Simulation summary

TiRuO3 (R3c); DFT (LDA); electron band mass: 1.31 m0
51R-SiC (R3m), (0001) plane strained biaxially by +0.8%; PET-OMat-S (machine-learned potential); V/N: 10.6 Å3/atom [lab value: unstrained SiC (51-layer polytype, R3m): volume 10.34 Å³/atom (diffraction)]